Computed values

Crystal; Space group; System; Functional; Remark; Highest zone-center phonon frequency [cm-1]; observed
willemite-II N4Si3; -; +2% uniaxial strain along [001], other dimensions held; PBE; without LO-TO splitting; 885; unstrained N4Si3 (beta, P63/m): highest zone-centre phonon 1045 cm⁻¹ (ceramic, 300 K, micro-Raman)
cubic Mg2Sn; -; at 1 GPa; PBEsol; without LO-TO splitting; 224; Mg2Sn (antifluorite, Fm-3m) at ambient pressure: highest zone-centre phonon 221 cm⁻¹ (ceramic, 300 K, Raman spectroscopy)
AsB3P2; Imm2; -; GFN1-xTB (tight binding); without LO-TO splitting; 762; -
AlGaB2N4; Amm2; -2% uniaxial strain along [001]; PBEsol; without LO-TO splitting; 943; -
cubic O3PbZr; -; -; MACE-MPA-0 (machine-learned potential); without LO-TO splitting; 522; -
aluminum phosphide (AlP); F-43m; on the lattice of AlAs; LDA; without LO-TO splitting; 385; unstrained AlP (zincblende, F-43m): zone-centre TO phonon 440 cm⁻¹
SnGeO4; Cmmm; +1.5% shear strain between [010] and [001]; PBE; without LO-TO splitting; 744; -
yttrium thallium phosphide (Y3TlP4); Pm-3m; -; PET-MAD-S 1.6 (machine-learned potential); without LO-TO splitting; 258; -
Ir-Pt compound IrPt; R-3m; +3% biaxial strain in the (10-10) plane, other dimensions held; r²SCAN; without LO-TO splitting; 160; -
hcp Ru; -; at 8 GPa; EAM (force field); without LO-TO splitting; 310; -
GaC; P63/mmc; on the lattice of NbC; PBE; "doubtful; without LO-TO splitting"; 571; -
lithium copper oxide (Li2CuO2); Immm; -; PET-OMat-S (machine-learned potential); without LO-TO splitting; 613; -
Li-Sn-Bi compound LiSnBi; F-43m; -; PET-OMat-S (machine-learned potential); without LO-TO splitting; 145; -
InGaP2; P3m1; +0.8% biaxial strain in the (0001) plane; PET-OMat-S (machine-learned potential); without LO-TO splitting; 338; unstrained InGaP2 (alloy, F-43m): highest zone-centre phonon 372 cm⁻¹ (infrared transmission)
CCa3Te; Pm-3m; -; PBEsol; without LO-TO splitting; 356; -
cadmium magnesium tin oxide (CdMgSn2O6); R3; -; PBE; without LO-TO splitting; 588; -